Calculated properties

* Ag3LiH4F8 in R-3m, at 6 GPa: DFT (PBEsol) (remark: doubtful) hole mass (harmonic mean over directions) 7.672 m_e
* AlInSb2 in I-42d: PET-MAD-S 1.6+D3(BJ) (machine-learned potential) lowest optical phonon at the zone centre (negative if imaginary) 45.28 cm⁻¹
* SnGeSi2O8 in Immm: r2SCAN meta-GGA density 5.627 g/cm³, mean distance to the nearest neighbour 1.821 Å, lattice constant a 5.736 Å, lattice constant b 6.135 Å, lattice constant c 6.298 Å, mean distance from the Sn site to its 6 nearest neighbours 2.005 Å
* ScLuSi2O7 in C2: DFT (PBE) shortest distance from Lu to its first shell of neighbours 2.179 Å, longest distance from Lu to its first shell of neighbours 2.319 Å
* AlInAsSb in R3m: DFT-LDA volume 28 Å³/atom
* Sb2Te3 (antimony(III) telluride), sheet, -1% biaxial strain in its plane: PBE+D4 electron affinity 4.0 eV
* Al2NP in P3m1: DFT (PBEsol) formation energy -0.7 eV/atom
* SnZrS4, sheet, +1% biaxial strain in its plane: HSE06@PBE electron affinity 6.1 eV
* Ti2PbSrO6 in I4mm, -0.75% uniaxial strain along [100]: DFT (PBEsol) computed band gap 2.0 eV [observed: Pb0.5Sr0.5TiO3 (alloy): optical gap = 3.55 eV (film)]
* Ni2Th in Fd-3m: MACE-MPA-0 (machine-learned potential) lowest optical phonon at the zone centre (negative if imaginary) 58.43 cm⁻¹
* β-gallium selenide in P63/mmc, +2% biaxial strain in the (0001) plane, other dimensions held: DFT-LDA energy relative to the unstrained cell 7.040 meV/atom, mean in-plane stress, positive in tension 2.375 GPa
* TiHfN in Cmmm, +1.2% uniaxial strain along [001]: DFT (PBEsol) density of states within about 0.2 eV of the Fermi level 0.457 states/eV per atom, energy relative to the unstrained cell 2.289 meV/atom, uniaxial stress, positive in tension 4.511 GPa
* AgRbI2 in P-3m1: PBE+D3(BJ) lowest optical phonon at the zone centre (negative if imaginary) 47.07 cm⁻¹
* MoWP2F2 in P-6m2: PBE+D3(BJ) density of states within about 0.2 eV of the Fermi level 0.971 states/eV per atom
* Mg2BVO6 in R3, -4.5% uniaxial strain along [11-20]: DFT (PBEsol) lattice constant c 14.35 Å, density 3.680 g/cm³, mean distance to the nearest neighbour 1.634 Å, shortest distance from V to its first shell of neighbours 1.691 Å, longest distance from V to its first shell of neighbours 1.696 Å, mean transverse strain 1.278 %
* CuAu-ordered Ga2PAs: DFT (PBEsol) (remark: doubtful) static dielectric constant 14
* MnCu6O8 in R-3m: DFT (PBE) (remark: doubtful) largest spin moment on one atom 2.430 μB
* YBi2O4Br in P4/mmm: DFT (PBE) formation energy -2.0 eV/atom
* Ge3Si in R3m, +2.4% biaxial strain in the (11-20) plane: DFT (PBEsol) lattice constant a 4.038 Å, lattice constant c 19.92 Å, density 4.436 g/cm³, mean distance to the nearest neighbour 2.447 Å, shortest distance from Si to its first shell of neighbours 2.439 Å, longest distance from Si to its first shell of neighbours 2.470 Å
* Pb3SnO4 in I4mm, +2.4% biaxial strain in the (001) plane: GW (G0W0 from PBE) computed band gap 1.5 eV
* LiO4Br, sheet: DFT (PBEsol) computed band gap 3.4 eV
* WC-type chromium monocarbide, -3% biaxial strain in the (0001) plane, other dimensions held: PW91 computed band gap 0.0 eV
* CrTiN2 in P3m1, -0.75% uniaxial strain along [0001]: DFT (PBE) lattice constant a 3.231 Å, lattice constant c 5.072 Å, density 4.630 g/cm³, mean distance to the nearest neighbour 1.948 Å, shortest distance from Ti to its first shell of neighbours 1.975 Å, longest distance from Ti to its first shell of neighbours 1.977 Å
* antifluorite beryllium carbide: PET-MAD-S 1.6 (machine-learned potential) bulk modulus 177 GPa
* ScIn3Cd2O8 in R-3m: PW91 (remark: doubtful: it includes the strain energy of another functional's geometry) formation energy -1.8 eV/atom
* Ge2SiN4 in P21/m, +1.5% biaxial strain in the (001) plane, other dimensions held: PBE0@PBE computed band gap 4.8 eV
* AsPO5 in Cc: MACE-MPA-0 (machine-learned potential) volume 15 Å³/atom [observed: AsPO5 (P212121): volume = 11.14 Å³/atom (diffraction)]
* AgNaCl2 in P3m1: DFT (PBE) formation energy -1.1 eV/atom
* SnSi5Ge6 in Pmm2, -1.5% uniaxial strain along [100]: AM05 computed smallest direct gap 0.198 eV
* SrGa2 (strontium digallide) in P6/mmm, +1.6% uniaxial strain along [1-100]: r2SCAN meta-GGA volume 26 Å³/atom
* Pt2GeSi in P4/mmm, at 8 GPa: DFT (PBE) lattice constant a 2.975 Å, lattice constant c 6.751 Å, density 13.64 g/cm³, mean distance to the nearest neighbour 2.624 Å
* VScAs2I2 in Cm: vdW-DF-cx volume 28 Å³/atom